Computed values

With DFT-PBEsol, we obtain for InCuSb (#156) a volume per atom of 22 Å³ per atom. Calculations on V3Si5Ge (C2) with MACE-MPA-0 (machine-learned potential) yield a volume per atom of 13 Å³ per atom. Calculations on Cu8NbTaTi2 (#12) with r2SCAN+D3(BJ)-ATM yield a volume per atom of 13 Å³ per atom. With r2SCAN+SOC, we obtain for TiSc2C2 (#15) a volume per atom of 14 Å³ per atom. With r2SCAN+D3(BJ), we obtain for ZrSe2 (#36) a volume per atom of 26 Å³ per atom. With DFT-PBEsol, we obtain for Pd3Zn (I4/mmm) a volume per atom of 14 Å³ per atom. With DFT (r2SCAN), we obtain for tetragonal Fe2B (I4/mcm) (at 8 GPa) a volume per atom of 9 Å³ per atom. Experiment gives Fe2B (I4/mcm) at ambient pressure a volume of 9.24 Å³/atom (diffraction). With DFT-PBEsol, we obtain for Ag2NaCsSe2 (#164) a volume per atom of 26 Å³ per atom. Calculations on CdLiCsSe2 (#119) with PET-OMat-S (machine-learned potential) yield a volume per atom of 30 Å³ per atom. Calculations on Co4AgTa (#216) with PET-OMat-S (machine-learned potential) yield a volume per atom of 13 Å³ per atom. With DFT-PBEsol, we obtain for InTlCaBr3Cl (#8) a volume per atom of 33 Å³ per atom. With r2SCAN+D3(BJ), we obtain for AgZnAlSe3 (Cm) a volume per atom of 24 Å³ per atom. With DFT-PBEsol, we obtain for cristobalite-type AlPO4 (#82) (uniaxial strain ε = +0.75% along [100]) a volume per atom of 16 Å³ per atom. Experimentally, unstrained AlPO4 (P3121) has a volume of 12.86 Å³/atom (diffraction). With DFT (r2SCAN), we obtain for Ir3Rb2CsS6 (#8) a volume per atom of 22 Å³ per atom. Calculations on K2I2BrCl (#1) with PET-MAD-S 1.6 (machine-learned potential) yield a volume per atom of 40 Å³ per atom. Calculations on CdBa2Te2F2 (#115) with hybrid DFT (HSE06) yield a volume per atom of 29 Å³ per atom.